Simulation summary

When BN [Fmm2] (ε$_{biax}$ = +1.5% in the (010) plane) is calculated with GFN1-xTB (tight binding), the volume is 9.5 Å³/atom. In experiments on unstrained BN (F-43m), the volume is 5.91 Å³/atom (diffraction).
We ran SevenNet-l3i5 (machine-learned potential) on CdCSe$_3$ [R$\bar{3}$c] (remark: doubtful: it relaxed to a cell whose proportions differ from the given one's by over 8%) and found that its bulk modulus is 33 GPa.
When AlBN2 [P-4m2] (+3% biaxial strain in the (001) plane) is calculated with DFT-PBEsol, the elastic constant C33 is 426.3 GPa, the elastic constant C44 is 204.5 GPa, the energy relative to the unstrained cell is 20.45 meV/atom, the mean in-plane stress, positive in tension is 13.00 GPa, the Poisson's ratio (Hill average) is 0.207 and the longitudinal speed of sound in a polycrystal is 11.83 km/s.
When AuCu3-type YSn$_3$ [Pm$\bar{3}$m] is calculated with PET-OMAD-S (machine-learned potential), the Poisson's ratio (Hill average) is 0.428, the longitudinal speed of sound in a polycrystal is 3.133 km/s, the transverse speed of sound in a polycrystal is 1.111 km/s and the elastic Debye temperature is 128.4 K. When it is measured, the Debye temperature is 210 K (calorimetric).
We ran DFT-PBEsol on α-Zr (+1.2% [11$\bar{2}$0] uniaxial strain) and found that its resistivity at 300 K is 52.3 μΩ cm. Experimentally, unstrained Zr (hexagonal, P63/mmc) has a resistivity of 40 μΩ cm (273 K).
We ran DFT-PBEsol on Y3ScB8 [P6/mmm] and found that its volume is 11.4 Å³/atom.
We ran DFT-r2SCAN on PtCuAl$_2$ [P3m1] and found that its elastic constant C33 is 275.1 GPa, its elastic constant C44 is 45.41 GPa, its Drude plasma energy (mean over directions) is 6.544 eV, its Drude plasma energy (in the basal plane) is 6.196 eV, its Drude plasma energy (along c) is 7.189 eV and its Poisson's ratio (Hill average) is 0.348.
When Zn$_4$S$_3$Se [P$\bar{4}$3m] is calculated with HSE06@PBE, the theoretical smallest direct gap is 3.026 eV.
When fluorite-type SrCl$_2$ [Fm$\bar{3}$m] is calculated with DFT-PBEsol, the volume is 27.4 Å³/atom. When it is measured, the volume is 28.23 Å³/atom (diffraction).
We ran RPBE on ZnCSe3 [R-3c] and found that its volume is 22.8 Å³/atom.
We ran DFT-PBEsol on HfMoSi [P3m1] and found that its density of states within about 0.2 eV of the Fermi level is 0.521 states/eV per atom, its mean Fermi velocity is 4.272 10⁵ m/s, its shear modulus (Hill average) is 45.18 GPa, its Young's modulus (Hill average) is 123.6 GPa, its elastic constant C11 is 214.0 GPa and its elastic constant C12 is 100.4 GPa.
We ran HSE06@PBE on CuAu-ordered GaAlN$_2$ and found that its theoretical band gap is 4.17 eV.
We ran DFT-PBEsol on WVGeSi3 [P4mm] and found that its density of states within about 0.2 eV of the Fermi level is 0.315 states/eV per atom, its shear modulus (Hill average) is 163.4 GPa, its Young's modulus (Hill average) is 383.8 GPa, its elastic constant C11 is 332.9 GPa, its elastic constant C12 is 147.2 GPa and its elastic constant C13 is 92.89 GPa.
We ran EAM (force field) on Ti$_3$W$_3$Al$_2$ [R32] and found that its elastic constant C44 is 86.65 GPa, its Poisson's ratio (Hill average) is 0.344, its longitudinal speed of sound in a polycrystal is 5.418 km/s, its transverse speed of sound in a polycrystal is 2.639 km/s and its elastic Debye temperature is 340.8 K.
When rock salt SrTe [Fm$\bar{3}$m] (-3% strain along [001], no Poisson relaxation) is calculated with PW91, the theoretical band gap is 1.70 eV. In experiments on unstrained SrTe (Fm-3m), the smallest direct gap is 3.6 eV (optical spectroscopy).
When ZnTe [F$\bar{4}$3m] (biaxially strained by +1% in the (111) plane, cell otherwise fixed) is calculated with HSE06@PBE, the theoretical smallest direct gap is 2.056 eV. When unstrained ZnTe (zincblende, F-43m) is measured, the band gap is 2.28 eV (300 K).
When Cs2HfI6 [Fm-3m] is calculated with optB88-vdW, the volume is 44.4 Å³/atom. Measurements on it find a volume of 43.46 Å³/atom (diffraction).
When Co$_2$HfSi$_2$ [I4/mmm] is calculated with PET-OMAD-S (machine-learned potential), the volume is 13.0 Å³/atom.
When rock salt NaF [Fm$\bar{3}$m] (+2% [111] uniaxial strain) is calculated with DFT-PBEsol (remark: without LO-TO splitting), the highest zone-center phonon is 240 cm-1. Experimentally, unstrained NaF (Fm-3m) has a highest zone-centre phonon of 250.5 cm⁻¹.
We ran DFT-PBE on Mo3Ni [Pm-3m] and found that its lowest optical phonon at the zone centre (negative if imaginary) is 179.9 cm⁻¹.
We ran DFT-PBEsol on Ti$_2$CuAl [P3m1] and found that its resistivity times mean free path, ρλ (mean over directions) is 18.88 10⁻¹⁶ Ω m², its resistivity times mean free path, ρλ (in the basal plane) is 14.26 10⁻¹⁶ Ω m², its resistivity times mean free path, ρλ (along c) is 53.55 10⁻¹⁶ Ω m², its Poisson's ratio (Hill average) is 0.305, its longitudinal speed of sound in a polycrystal is 6.076 km/s and its transverse speed of sound in a polycrystal is 3.218 km/s.
We ran PBEsol on HSE06 bands+SOC on B$_2$NP [P3m1] (remark: doubtful) and found that its electron mobility at 300 K (mean over directions) is 472.3 cm²/(V s), its electron mobility at 300 K (in the basal plane) is 356.9 cm²/(V s), its electron mobility at 300 K (along c) is 703.2 cm²/(V s), its hole mobility at 300 K (mean over directions) is 454.2 cm²/(V s), its hole mobility at 300 K (in the basal plane) is 533.0 cm²/(V s) and its hole mobility at 300 K (along c) is 296.6 cm²/(V s).
We ran optB88-vdW on CsCl-type TiOs and found that its density of states within about 0.4 eV of the Fermi level is 0.233 states/eV per atom.
When Li$_2$RhAl [F$\bar{4}$3m] is calculated with DFT (LDA), the density of states within about 0.2 eV of the Fermi level is 0.322 states/eV per atom and the mean Fermi velocity is 7.940 10⁵ m/s.